Calculated properties

Within HSE06, ScAl₂N₃ in P6₃mc is found to have a calculated Eg of 4.54 eV.
zinc-blende GaAs in F-43m was studied in SCAN, where its mean atomic volume equals 22.8 Å3/atom. Measurements on it find a volume of 22.59 Å³/atom (diffraction).
Within r²SCAN+rVV10, Sn₃Sb₄ in P6₃/m (at 3 GPa) is found to have a calculated Eg of 0.00 eV.
Se in Pm-3m was studied in r2SCAN (remark: doubtful: it includes the strain energy of another functional's geometry), where its total-energy difference E − E_P3221 equals 252.6 meV per atom.
Ni2HfMnO6 in R3 was studied in PET-OMat-S (machine-learned potential) (remark: not the ground state; without LO-TO splitting), where its highest-frequency Γ mode without LO–TO splitting equals 655 cm⁻¹.
Within PBE, Ge2STe in Cm (-3% biaxial strain in the (100) plane, other dimensions held) is found to have a directional harmonic mean hole mass ⟨1/mh*⟩⁻¹ of 0.259 m₀, an E_strained − E_unstrained of 16.86 meV per atom and a mean in-plane stress (negative in compression) of -3.822 GPa.
CdZnSe₂ in P3m1 was studied in PBE, where its calculated Eg equals 0.64 eV. Measurements on CdZnSe2 (alloy, F-43m) find a band gap of 2.1 eV (experimental value quoted from Adachi's 2009 compilation).
ScGaN₂ in R3̄m (+1% biaxial strain in the (0001) plane, other dimensions held) was studied in PBEsol (remark: without LO-TO splitting), where its highest-frequency Γ mode without LO–TO splitting equals 622 cm⁻¹.
wurtzite magnesium telluride in P6₃mc (-3.6% biaxial strain in the (0001) plane) was studied in SevenNet-0+D3(BJ) (machine-learned potential), where its E_strained − E_unstrained equals 17.30 meV per atom and its mean in-plane stress (negative in compression) equals -2.564 GPa.
CuAl in P6̄m2 was studied in EAM (force field), where its mean atomic volume equals 12.8 Å3/atom. Measurements on CuAl (C2/m) find a volume of 14.03 Å³/atom (diffraction).
tetragonal perovskite barium titanium oxide was studied in PBE, where its formation energy from the elements equals -3.10 eV per atom. Experiment gives BaTiO3 (P4mm) a formation enthalpy of -1659.8 kJ/mol, or -3.4405 eV/atom (298 K).
Mg₃Cu₂P₂S in P4/mmm was studied in PBEsol, where its mean atomic volume equals 15.8 Å3/atom.
H₂TaNbS₆ in R3 was studied in PBE+D3(BJ), where its electronic density of states near the Fermi level (within about 0.2 eV) equals 0.239 states/eV per atom.
Within PBE, Ca₂BiTaO₆ in I4/m (on the lattice of Pb2BiTaO6) is found to have a calculated smallest valence-to-conduction band gap at the same k-point of 2.557 eV.
Within HSE06@PBE, Ga₂Al₂P₃As in Amm2 (+2.4% uniaxial strain along [010], other dimensions held) is found to have a calculated Eg of 1.91 eV.
Within PET-OMAD-S+D3(BJ) (machine-learned potential), Sc3GaN4 in C2/m is found to have a mean atomic volume of 10.5 Å3/atom.
Co₂SO₆ in P4₂/mnm was studied in PBE+U, where its formation energy from the elements equals -1.16 eV per atom.
Within SevenNet-0 (machine-learned potential), KTiSSe in Pmm2 (remark: without LO-TO splitting) is found to have a highest-frequency Γ mode without LO–TO splitting of 300 cm⁻¹.
MgInTe₂I in P2/m (on the lattice of MgInSe2I) was studied in PBE+rVV10L, where its electronic density of states near the Fermi level (within about 0.2 eV) equals 0.220 states/eV per atom.
InScN₂ in Cm (on the lattice of InGaN2) was studied in PET-OMat-S (machine-learned potential) (remark: without LO-TO splitting), where its highest-frequency Γ mode without LO–TO splitting equals 689 cm⁻¹.
Ti₂PtPdSi₄ in Pm (-1% uniaxial strain along [010]) was studied in r2SCAN, where its length of lattice vector a equals 4.733 Å, its b lattice parameter equals 3.730 Å, its unit-cell parameter c equals 6.673 Å, its density equals 7.184 g/cm^3, its mean NN distance equals 2.438 Å and its shortest Ti nearest-neighbour distance equals 2.437 Å.
Within LDA, InGaAl₂N₄ in P3m1 is found to have an incompressibility of 187 GPa.
GaAl₁₁ in Amm2 (+1.12% shear strain between [010] and [001]) was studied in PBE+D3(BJ), where its electronic density of states near the Fermi level (within about 0.4 eV) equals 0.381 states/eV per atom.
Within PET-OMAD-S (machine-learned potential), Y2AgO4 in I4/mmm is found to have a mean atomic volume of 13.0 Å3/atom.
Within r2SCAN, HfWTi₂O₈ in Imm2 (-2.4% uniaxial strain along [010]) (remark: doubtful: the average over energy may be far from the value at the Fermi level itself, and can even change the other way) is found to have an electronic density of states near the Fermi level (within about 0.4 eV) of 0.284 states/eV per atom and a spin polarization P close to the Fermi level of 71.58 %.
Within HSE06+D3(BJ), InGa₂P₃ in P6₃mc is found to have a calculated Eg of 1.68 eV.
Within GFN1-xTB (tight binding), AlB3N3As in P3m1 (at 2 GPa) is found to have an electronic density of states near the Fermi level (within about 0.2 eV) of 0.269 states/eV per atom.
Within LDA+SOC, B2 NiMn in Pm-3m is found to have an electronic density of states near the Fermi level (within about 0.2 eV) of 0.864 states/eV per atom, an average band velocity magnitude at EF of 2.756 10⁵ m/s and a maximum atom-resolved spin moment of 3.308 μ_B.
Within PBEsol, Nb₄CN₃ in C2/m (C2/m order) is found to have an electronic density of states near the Fermi level (within about 0.4 eV) of 0.334 states/eV per atom.
Within PBEsol, Pd₂GeSi in P2₁ (+2.4% biaxial strain in the (001) plane) is found to have an electronic density of states near the Fermi level (within about 0.2 eV) of 0.341 states/eV per atom, an E_strained − E_unstrained of 7.157 meV per atom and a mean in-plane stress (negative in compression) of 3.387 GPa.
WNb₃ in P4/mmm (+1.6% biaxial strain in the (100) plane, other dimensions held) was studied in PBEsol, where its mean NN distance equals 2.817 Å, its shortest W nearest-neighbour distance equals 2.817 Å and its longest W bond length in the first coordination shell equals 2.847 Å.
Within PBEsol, TlGeI₃ in R3m is found to have a CBM effective mass of 0.16 m₀.